We ran PET-OMATPES (a learned potential that was trained on r²SCAN), at its own relaxed structure and not DFT's on OsO4 in C2/c and found that its formation enthalpy is -0.9 eV atom⁻¹. In experiments on it, the formation enthalpy is -394.1 kJ/mol. We ran HSEsol on orthorhombic Ba2SiO4 and found that its computed band gap is 6.4 eV. We ran RPBE on BaEr2ZnO5 in Pnma (remark: of the electrons alone, at long wavelengths) and found that its n is 2.11 and its optical anisotropy Δn is 0.0206. We ran r²SCAN+D4 on MnAl2O4 spinel in Fd-3m and found that its formation enthalpy is -3.0 eV atom⁻¹. In the lab, MnAl2O4 (Fd-3m) shows a formation enthalpy of -501.4 kcal/mol (spinel, 298 K). When KBaB5O9 in P21/c is calculated with BEEF-vdW, the mean atomic volume is 13 Å^3/atom. Experiment gives KBaB5O9 (P21/c) a volume of 12.29 Å³/atom (296 K, diffraction). When pyrite-type MnSe2 is calculated with r²SCAN+rVV10, the mean atomic volume is 22 Å^3/atom. Experimentally, it has a volume of 22.02 Å³/atom (diffraction). We ran HSEsol on Ni3P in I-4 and found that its net magnetic moment μ is 0.2 μ_B/atom. We ran optB86b-vdW on rock-salt LaS in Fm-3m (remark: the same as its TO mode, since it is a metal in this method) and found that its LO(Γ) frequency is 265 cm⁻¹. When rhombohedral CrBr3 is calculated with HSE06+D3 (remark: D3 may have made this false), the cell length a is 6.262 Å and the cell length c is 17.997 Å. Measurements on it find a = 6.29, c = 18.3 Å (DO5). When MgO in Fm-3m (on the r2SCAN structure) is calculated with DD-r²SCANH, the computed band gap is 8.6 eV. Measurements on it find a band gap of 7.6 eV. We ran CAM-B3LYP on Tl2Cu2SnS4 in Ibam (structure relaxed at the r²SCAN level) and found that its computed band gap is 3.6 eV. Experimentally, it has a band gap of 1.4 eV (powder). We ran r²SCANh on SrCrO4 in P21/c (structure relaxed at the r²SCAN level) and found that its computed band gap is 4.0 eV. As measured, it has a band gap of 2.45 eV (monazite-type, optical absorption). We ran revPBE on bütschliite K2Ca(CO3)2 and found that its shear modulus (isotropic average) is 16.7 GPa, its E_iso is 41.5 GPa, its effective isotropic Poisson ratio is 0.247, its C11 is 87.5 GPa, its C12 is 22.2 GPa and its C13 is 9.5 GPa. When rock salt SrS is calculated with r²SCAN, the zone-center TO phonon frequency is 184 cm⁻¹. Experiment gives it a zone-centre TO phonon of 185 cm⁻¹. We ran r²SCAN on Ba(N3)2 in P21/m (remark: of the electrons alone, at long wavelengths) and found that its n is 1.71 and its optical anisotropy Δn is 0.311. When Bi2CdS4 in C2/m is calculated with HSEsol, the computed band gap is 2.0 eV. We ran PET-MAD (a learned potential that was trained on r²SCAN), at its own relaxed structure and not DFT's on Ag2WO4 in Pnn2 (remark: in space group Pnnm) and found that its formation enthalpy is -1.4 eV atom⁻¹. In the lab, Ag2WO4 (phase not stated) shows a formation enthalpy of -965.71 kJ/mol. We ran GGA-PBEsol on Ba2YCu4O8 in Cmmm and found that its spin magnetic moment μ_S on the copper atom is 0.00 μB. We ran r²SCAN+U with independent particles and G0W0's gap, at long wavelengths on rock salt CoO in Fm-3m (structure optimized with r2SCAN+U) and found that its n is 2.32 and its optical anisotropy Δn is 0.0281. Experiment gives CoO (Fm-3m) a refractive index of 2.33 (B1, at 589 nm). We ran PBEsol, harmonic, on the crystal relaxed again in that on TiS3 in P21/m (remark: without LO-TO splitting) and found that its ω_max(Γ) is 537 cm⁻¹. When TiS3 (P21/m) is measured, the highest zone-centre phonon is 559 cm⁻¹ (Ag diatomic S-S stretch, Raman). We ran optB88-vdW on NiSO4 in Cmcm and found that its spin magnetic moment μ_S on the nickel atom is 1.58 μB. Measurements on it find an ordered moment of 2.1 μB (orthorhombic, for Ni, 4.2 K). We ran r²SCAN+D4 on FeB-type YPt in Pnma and found that its cell length a is 7.042 Å, its unit-cell parameter b is 4.485 Å and its cell length c is 5.537 Å. When SrMg3SiN4 in I41/a is calculated with PBE0, the computed band gap is 4.5 eV. Measurements on it find a band gap of 3.9 eV (approximate). We ran GGA-PBE on Cs2ZnGe3S8 in P21/c and found that its cell length a is 7.378 Å, its unit-cell parameter b is 17.206 Å, its cell length c is 15.798 Å and its ∠(a, c) is 120.26 degrees. When YbAs in Fm-3m is calculated with PBE0, the spin magnetic moment μ_S on the ytterbium atom is 0.00 μB. When it is measured, the ordered moment is 0.85 μB (for Yb). When Si is calculated with HSE, the computed smallest valence-to-conduction band separation at the same k-point is 3.31 eV. In experiments on it, the smallest direct gap is 3.4 eV (298 K, at Γ). We ran vdW-DF-cx on Co3O4 in Fd-3m and found that its formation enthalpy is -1.1 eV atom⁻¹. As measured, Co3O4 (Fd-3m) has a formation enthalpy of -892 kJ/mol, or -1.32 eV/atom (cubic). We ran PBE+D3 on rynersonite (CaTa2O6) and found that its cell length a is 11.124 Å, its unit-cell parameter b is 7.523 Å and its cell length c is 5.364 Å. Measurements on CaTa2O6 (Pnma) find a = 11.068, b = 7.505, c = 5.378 Å (diffraction, on the paper's own axes). We ran BLYP on chalcopyrite CdGeP2 in I-42d and found that its formation enthalpy is -0.1 eV atom⁻¹. Experiment gives it a formation enthalpy of -97.2 kJ/mol. We ran LDA on monoclinic LaVO4 and found that its highest Γ phonon frequency (with NAC) is 949 cm⁻¹. We ran G0W0 from r²SCAN, plus r²SCAN's shift by spin-orbit coupling on hexagonal YAlO3 in P63/mmc (structure relaxed at the r²SCAN level) and found that its computed band gap is 6.2 eV. When TlAgTe2 in I-4m2 is calculated with OFR2, the formation enthalpy is 0.0 eV atom⁻¹. In the lab, it shows a formation enthalpy of -62.1 kJ/mol (298 K, EMF).